Crystal  Space group  Theory  Remark  E_form [eV atom⁻¹]  observed
yttrium scandium indium nitride (YScInN3)  No. 156  r2SCAN  -  -1.4  -
Y3Ru2Cd  P4/mmm  GAM  -  -0.2  -
Na2K2SSe  No. 99  PET-OMat-S (machine-learned potential)  -  -0.9  -
Cu2AuSbSe4  No. 121  vdW-DF2  -  -0.1  -
cesium lead bromide (Cs2PbBr6)  No. 225  PBEsol  -  -1.3  -
dicopper antimonide  No. 225  OFR2  -  0.2  Cu2Sb (P4/nmm): formation enthalpy -12 kJ/mol (thermochemical compilation)
Ta4Ru3 intermetallic  No. 191  r2SCAN  -  -0.2  -
K2MgSiTe4  No. 82  PET-MAD-S 1.6 (machine-learned potential)  -  -0.9  -
DyAg3Ga2  P6/mmm  PBEsol  doubtful  -0.3  -
Ca2AuAg  Fm-3m  r2SCAN+SOC  -  -0.6  -
Pb3CdSSe3  No. 8  r2SCAN  -  -0.7  -
tungsten ruthenium silicide (WRu2Si)  No. 123  rev-vdW-DF2  doubtful: it includes the strain energy of another functional's geometry  -0.3  -
TiNbVBi intermetallic  No. 139  PBEsol  -  0.1  -
Zr6AgIn  Pm-3  r2SCAN+SOC  -  -0.2  -
magnesium gallium telluride (MgGa2Te4)  No. 82  SOGGA  doubtful: it includes the strain energy of another functional's geometry  -0.4  -
scandium gallium aluminum antimonide (ScGa2AlSb4)  No. 12  LDA  doubtful: it includes the strain energy of another functional's geometry  -0.1  -
LiTiNO  Pmmn  RPA@r2SCAN  -  -2.1  -
ordered CaSe0.8Te0.2  No. 71  r2SCAN  -  -2.2  -
LaYMn2Ru2P4  C222  MACE-MPA-0 (machine-learned potential)  -  -1.0  -
cadmium copper oxide (CdCu4O5)  No. 119  PBEsol  -  -0.5  -
Zn2Sn2BiP2As  C2  PBEsol  -  -0.1  -
K2PbSeTe  No. 11  PBEsol  -  -0.8  -
CoIrSi4  R-3m  r2SCAN  -  -0.4  -
barium silver arsenide (Ba2AgAs)  No. 166  PBEsol  -  -0.6  -
TaTiRh4Al6 intermetallic  No. 139  PBEsol  -  -0.8  -
zirconium carbide (Zr3C2)  No. 12  PET-MAD-S 1.6 (machine-learned potential)  -  -0.9  -
BaLa2Pt3Sn3 intermetallic  No. 155  HSE06  -  -1.0  -
Sr2OsH6  Fm-3m  r2SCAN+D3(BJ)-ATM  -  -0.7  -
La2InS4Cl  No. 12  r2SCAN  -  -2.0  -
KBaSb  F-43m  AM05  doubtful: it includes the strain energy of another functional's geometry  -0.7  -
ordered Mg0.25Cd0.75F2  No. 71  r2SCAN  -  -2.8  -
Al7P4Sb3  No. 160  AM05  doubtful: it includes the strain energy of another functional's geometry  -0.3  -